{"compound": "GaN", "space_group": "P63/mmc", "method": "DFT-LDA", "calculated energy gap [eV]": 1.23, "measured": "GaN (wurtzite, P63mc): band gap 3.4 eV (optical)"}
{"compound": "BaCu2Se2", "space_group": "I4/mmm", "method": "HSE03", "calculated energy gap [eV]": 1.09, "measured": "BaCu2Se2 (Pnma): band gap 1.63 eV (diffuse reflectance)"}
{"compound": "ZnCd3Se2Te2", "space_group": "P3m1", "method": "SCAN", "calculated energy gap [eV]": 0.33}
{"compound": "ordered Ge0.4Si0.6", "space_group": "C2/m", "system": "(001) in-plane biaxial strain of +1%", "method": "HSE06@PBE", "calculated energy gap [eV]": 0.92}